Computed values

formula, symmetry, case, method, result, measured
Hf2KLaO6, "Amm2, #38", Amm2 starting geometry, GGA-PBEsol, formation enthalpy -3.40 eV atom⁻¹, -
B1 lanthanum nitride, -, under 3 GPa pressure, MACE-MPA-0 (machine-learned potential), volume 18.2 Å3/atom, LaN (Fm-3m) at ambient pressure: volume = 18.30 Å³/atom (diffraction)
Cu2Ga2Sn, "P-3m1, #164", -, HSE12, DOS within ~0.2 eV of EF 0.251 states/eV per atom, -
As3NbO7, C2221, -, HSE, calculated electronic band gap 1.15 eV, -
CHf2In2, "R-3m, #166", "+3% equibiaxial strain in (0001), other strain components zero", HSE, calculated electronic band gap 0.00 eV, -
CuScSeTe, "R3m, #160", -, PET-OMat-S (machine-learned potential), bulk modulus B0 50 GPa, -
silver antimony sulfide (AgSbS2), "Pnma, #62", -, mBJ, calculated electronic band gap 1.73 eV, AgSbS2 (phase not stated): band gap = 1.72 eV
CdPb2SnTe4, "R3m, #160", -1.5% uniaxial strain parallel to [0001], r²SCAN, E(ε) − E(0) 0.987 meV/atom; axial stress under uniaxial loading (tensile positive) -0.619 GPa, -